Computed values

compound	symmetry	case	theory	remark	result	experiment
orthorhombic TaTe5	Cmcm, orthorhombic	(021) surface plane	vdW-DF3-opt2	-	work function Φ 4.61 eV	-
SrNi4O8	R-3m	-	r2SCAN	-	net magnetization 0.00 μ_B/atom	-
trigonal Ga15NiSi16O48	P31m, trigonal	-	r2SCAN	-	heat of formation -2.42 eV/atom	-
LaCu3Cr4O12	Im-3	-	r2SCAN	-	bulk elastic modulus 228 GPa	-
hexagonal GaNb4C3	P6_3/mmc, hexagonal	(10-11) surface plane	r2SCAN	-	surface energy per unit area 2.31 J/m^2	-
Tl2Ge2Se5	C2/c	-	r²SCAN+rVV10	no self-trapped carrier was found	E_ST(h⁺) 0.00 eV	-
tetragonal TiSc2N3	I4/mmm, tetragonal	-	r²SCAN+rVV10	-	net magnetization 0.00 μ_B/atom	-
L12 ScAl3	Pm-3m	(221) surface	LDA	-	work function Φ 4.18 eV	-
CuSCN	P63mc	-	r2SCAN	-	energy of the next band above the CBM at the same k-point, relative to the CBM 0.85 eV; smallest separation ΔE_min to the next band for near-edge hole states 0.00 eV; minimum eigenvalue of the hole effective-mass tensor 0.78 m_0; largest principal effective mass of holes 1.29 m_0; energy separation between the VBM and the opposite-spin valence band edge 0.00 eV; separation ΔE between the top valence band and the next lower band at the hole band edge 0.00 eV	-
monoclinic Al2GaN3	Cm, monoclinic	-	a fit to the RPA's screening (on r²SCAN's bands)	-	screening wave vector 1.40 Å⁻¹	-
Cd2P2Se6	R-3	-	DD-RSH-CAM	-	calculated DD-RSH-CAM band gap 2.49 eV	band gap 2.28 eV (rhombohedral)
rhombohedral Al4C3	R-3m	(0001) surface	r²SCAN+rVV10	-	electron affinity at the semilocal level 2.50 eV; ionization energy (IE) calculated with a semilocal XC functional 4.18 eV	-
trigonal La4SrSi3O13	P-3, trigonal	(0001) surface plane	r2SCAN	may be polar	surface energy per unit area 1.53 J/m^2	-
LiAlO2	P41212	-	r²SCAN+rVV10	-	bulk elastic modulus 103 GPa	-
marcasite-type ruthenium diphosphide	Pnnm, orthorhombic	face: (0 1 0)	a search for surface states (r²SCAN)	-	calculated energy range of the band gap covered by surface states 0.38 eV; calculated energy by which filled surface states extend into the bandgap 0.38 eV; calculated extent of unoccupied surface states into the band gap 0.00 eV	-
Hf2Zr2N3	C2/m	(101) surface	PBEsol	-	surface energy per unit area 1.82 J/m^2	-
9R-BaRuO3	R-3m	-	r2SCAN	-	degree of elongation of the equilibrium particle shape 1.28; particle flatness (Wulff model) 1; Wulff area ratio A_{hkl}/A_total for the dominant form 49.9 %; average surface energy γ_avg of the Wulff particle 0.94 J/m^2; ΔE_f (5 nm particle) -1.937 eV/atom; Wadell sphericity of the Wulff polyhedron 0.91	-
ilmenite-type MgSnO3	R-3	-	a fit to the RPA's screening (on r²SCAN's bands)	-	screening wave vector 1.44 Å⁻¹	-
cubic AlNiSi	F-43m, cubic	-	r2SCAN	-	atomic volume 13.7 Å³ per atom	-
cubic AuNi4Sc	F-43m, cubic	-	r2SCAN	-	bulk elastic modulus 167 GPa	-
triclinic lithium ditungstate	P-1, triclinic	-	r²SCAN+rVV10	-	atomic volume 12.1 Å³ per atom	volume 12.26 Å³/atom (diffraction)
layered perovskite Ti2Ca3O7	-	substitutional Mn on the Ti site (Mn_Ti)	the study of a defect (r²SCAN, against HSE06's band edges)	-	defect formation energy (DFE) with E_F at the center of the band gap, under defect-favoring growth conditions -0.18 eV	-
monoclinic Zn2CdSe3	Cc, monoclinic	substitutional Cu on the Cd site (Cu_Cd)	the study of a defect in HSE06 (with r²SCAN+rVV10's lattice and size correction)	-	defect acceptor charge transition level (CTL) relative to E_V from the HSE06 hybrid functional 0.62 eV; deepest defect transition level measured from the nearer of the VBM and CBM (HSE06) 0.62 eV	-
cubic RhNi3Si8	Pm-3m, cubic	(111) surface plane, spin-restricted	r2SCAN	-	surface energy per unit area 1.17 J/m^2	-
cubic Ir7Rh	Fm-3m, cubic	(110) surface plane	r2SCAN	-	surface energy per unit area 3.02 J/m^2	-
rhombohedral ordered GeTe0.5Se0.5	R-3m, rhombohedral	-	r2SCAN	-	heat of formation -0.06 eV/atom	-
monoclinic NbZrTe4	C2/m, monoclinic	-	vdW-DF3-opt2	-	atomic volume 27.6 Å³ per atom	-
orthorhombic Zn3Rb2S4	Ibam, orthorhombic	-	r²SCAN+rVV10	-	net magnetization 0.00 μ_B/atom	-
triclinic Hf3CeO8	P1, triclinic	-	r2SCAN	-	atomic volume 11.8 Å³ per atom	-
yttrium hafnate pyrochlore	-	-	r2SCAN	-	bulk elastic modulus 182 GPa	-
cubic Pt6ZrHo	Fm-3m, cubic	-	r2SCAN	-	atomic volume 16.6 Å³ per atom	-
MgHg2Te3	Cc	neutral Te vacancy, Te-rich	r²SCAN+rVV10	-	E_f 1.72 eV	-